First-principles data

orthorhombic CsSrBr3 (Pnma)
functional: DFT-PBEsol
volume: 39.6 Å³ per atom

Al4P2AsSb (Pmm2), +1% uniaxial strain along [100]
functional: PBE0@PBE
calculated band gap: 1.93 eV

tetragonal Ca3Zr3In2N2 (P-4m2)
functional: DFT-PBEsol
energy of formation: -0.83 eV per atom

rhombohedral Cs2FBr (R-3m)
functional: HSE06@PBE
calculated smallest direct gap: 5.456 eV

tetragonal Fe2CoPd (P4/mmm), -3.6% [001] uniaxial strain, lateral dimensions fixed
functional: DFT-PBEsol
net moment: 1.88 μB per atom

InGa3TeSe3 (P3m1)
functional: PET-OMat-S+D3(BJ) (machine-learned potential)
remark: without LO-TO splitting
top optical phonon: 287 cm⁻¹

TaPbSe2 (P-6m2)
functional: DFT-PBE
lowest optical phonon at the zone centre (negative if imaginary): 20.50 cm⁻¹

NaCl
functional: HSE06@PBE
calculated band gap: 6.48 eV
observed: band gap 8.6 eV (NaCl structure)

tetragonal Fe4CoNi3 (P4mm)
functional: MEAM (force field)
lowest optical phonon at the zone centre (negative if imaginary): 65.41 cm⁻¹

tetragonal SnSi2 (I-4m2)
functional: r2SCAN+SOC
calculated band gap: 0.31 eV

CuFeZr2O6 (R3)
functional: hybrid DFT (HSE06)
calculated band gap: 1.48 eV

orthorhombic Nb5C2N3 (Immm), ε_biax = -2.4% in the (001) plane
functional: DFT-PBE
volume: 10.7 Å³ per atom

trigonal W2C (P-3m1), in the unit cell of Ta2C
functional: DFT-PBEsol
density of states within about 0.2 eV of the Fermi level: 0.550 states/eV per atom
mean Fermi velocity: 6.180 10⁵ m/s

AlAs, +2.4% uniaxial deformation along [001]
functional: DFT (LDA)
hole mass (harmonic mean over directions): 0.231 m_e
energy relative to the unstrained cell: 3.057 meV/atom
uniaxial stress, positive in tension: 1.898 GPa

hexagonal MnRuAs (P-62m), pressure: 4.5 GPa
functional: DFT-PBE
calculated band gap: 0.00 eV

monoclinic MgSn3O4 (Pm)
functional: DFT-PBEsol
mean distance from the Sn site to its 4 nearest neighbours: 2.390 Å

cubic Cs2AgSbBr6
functional: DFT-PBE
density: 4.402 g/cm³
mean distance to the nearest neighbour: 3.070 Å
lattice constant a: 11.37 Å
mean distance from the Sb site to its 6 nearest neighbours: 2.828 Å
observed: a = 11.158 Å (single crystal, single-crystal X-ray diffraction)

orthorhombic YSc3In2N6 (Pmm2)
functional: DFT-PBE
energy of formation: -1.09 eV per atom

cubic Sr2CuWO6 (Fm-3m)
functional: DFT-PBEsol
density of states within about 0.2 eV of the Fermi level: 0.194 states/eV per atom
spin polarisation near the Fermi level: -90.42 %
largest spin moment on one atom: 0.633 μB
observed: Sr2CuWO6 (I4/m): ordered moment 0.57 μB (for Cu, at 3 K, by neutron diffraction, on a powder)

rhombohedral Cd2SSe (R-3m)
functional: PET-OMat-S (machine-learned potential)
energy relative to the P4/mmm structure: -7.66 meV/atom

monoclinic Ge4HfSnO8 (P2/m)
functional: DFT (r2SCAN)
calculated smallest direct gap: 1.960 eV

hexagonal TiCu (P-6m2)
functional: WC
remark: doubtful: it includes the strain energy of another functional's geometry
energy of formation: 0.10 eV per atom
observed: TiCu (P4/nmm): formation enthalpy -22.2 kJ/mol (powder, calorimetry)

trigonal Hg2Zn2S3Se (P3m1)
functional: PBE+D3
energy of formation: -0.50 eV per atom

rhombohedral InAlO3 (R32), ε_biax = -1.5% in the (0001) plane
functional: PET-MAD-S 1.6 (machine-learned potential)
energy relative to the unstrained cell: 6.901 meV/atom
mean in-plane stress, positive in tension: -7.095 GPa

Li2TaSbO6 (R3)
functional: PET-OMat-S (machine-learned potential)
remark: without LO-TO splitting
top optical phonon: 831 cm⁻¹

VFeSb (F-43m), on the lattice of NbFeSb
functional: DFT (r2SCAN)
remark: doubtful
net moment: 0.00 μB per atom

C14 Laves phase TiFe2 (P63/mmc), -2.4% biaxial strain in the (0001) plane
functional: DFT (r2SCAN)
remark: doubtful
net moment: 0.97 μB per atom

orthorhombic TiSi3O8 (Cmmm)
functional: DFT-PBEsol
static permittivity: 22.7

B2 MgAg (Pm-3m), ε_biax = -0.75% in the (111) plane
functional: DFT-PBE
density of states within about 0.2 eV of the Fermi level: 0.284 states/eV per atom
mean Fermi velocity: 12.88 10⁵ m/s

monoclinic YNbO4 (P21)
functional: DFT-PBEsol
hole mass (harmonic mean over directions): 1.758 m_e

monoclinic In5GaAsP2Sb3 (Pm), +1.8% shear, axes [010] and [001]
functional: DFT-PBEsol
energy relative to the unstrained cell: 0.622 meV/atom
shear stress: 0.378 GPa

rhombohedral MgHgTe2 (R3m)
functional: DFT-PBEsol
lowest optical phonon at the zone centre (negative if imaginary): 25.97 cm⁻¹